First-principles data

Task: estimate the optB88-vdW result for Sn₂SbAsTe₅ (P3m1, trigonal).
Answer: volume 32.8 Å³/atom

Task: estimate the DFT (LDA) result for MnRh₃B₂C₂ (P6̄m2, hexagonal) (uniaxially strained by -1.2% along [0001]).
Answer: volume 9.3 Å³/atom

Q: What does DFT-PBEsol give for t-HfO₂?
A: The volume is 10.8 Å³/atom.
As measured, HfO2 (P21/c) has a volume of 11.53 Å³/atom (diffraction).

Task: estimate the PBE+D3(BJ) result for niobium tungsten sulfide (NbWS₄) (P3̄m1, trigonal).
Answer: volume 18.0 Å³/atom

Task: estimate the PET-OMat-S (machine-learned potential) result for In₂GaAsSb₂ (P3m1, trigonal).
Answer: volume 32.1 Å³/atom

Task: estimate the PET-OMat-S (machine-learned potential) result for NbNBr (Cmmm, orthorhombic).
Answer: volume 17.8 Å³/atom

Task: estimate the DFT-PBEsol result for HfTaNb4N6 (Pm) (-3.6% uniaxial strain along [010]) (remark: doubtful: it relaxed to a cell whose proportions differ from the given one's by over 8%).
Answer: volume 10.4 Å³/atom

Q: What does DFT (LDA) give for hafnium tantalum carbide (HfTaC₂) (P4/mmm, tetragonal)?
A: The volume is 11.3 Å³/atom.

Task: estimate the DFT-PBE result for ordered In₀.₂₅Al₀.₅Ga₀.₂₅P₀.₂₅As₀.₇₅ (Pm, monoclinic).
Answer: volume 24.3 Å³/atom

Task: estimate the DFT-PBEsol result for ordered PbSe₀.₅Te₀.₅ (Cm, monoclinic).
Answer: volume 30.8 Å³/atom

Task: estimate the rigid-ion Morse (force field) result for MgZnO2 (P4/mmm) (+3% uniaxial strain along [110]).
Answer: volume 9.4 Å³/atom

Q: What does DFT-PBEsol give for YScN2 (C2/m) (R-3m order)?
A: The volume is 12.7 Å³/atom.